Compound & Space group & Functional & Calculated electronic band gap [eV] & experimental value \\
\hline
Mo$_3$Se$_4$Cl$_4$ & #156 & HSE06 & 1.50 & - \\
Rh$_{10}$Pt$_2$As$_3$ & #65 & r²SCAN & 0.00 & - \\
BaSrHf2O6 & Imm2 & r2SCAN+rVV10 & 4.46 & - \\
Ag$_4$V$_2$O$_7$ & #148 & HSE06 & 3.19 & - \\
Ti2PoO6 & P-31m & r²SCAN & 1.69 & - \\
RbAg & #221 & PBE & 0.00 & - \\
ThNiCu & #191 & r²SCAN & 0.00 & - \\
TlBiCdTe3 & R3m & HSE06 & 0.98 & - \\
Cs$_4$BSe$_2$I$_3$ & #12 & HSE06 & 4.52 & - \\
MnTaF$_6$ & #2 & r2SCAN+U & 0.86 & - \\
NaBi(BO$_3$)$_2$ & #148 & DD-r2SCANH with spin-orbit coupling & 4.38 & - \\
LiMnF3 & R3 & r²SCAN & 3.33 & - \\
BiHgOBr$_2$ & #12 & r2SCAN+rVV10 & 2.27 & - \\
SiP & #12 & r2SCAN+rVV10 & 1.17 & SiP (Cmc21): band gap 1.71 eV \\
LuSc$_3$O$_6$ & #15 & PBE & 3.30 & - \\
Sr$_2$Pb & #225 & r²SCAN & 0.72 & - \\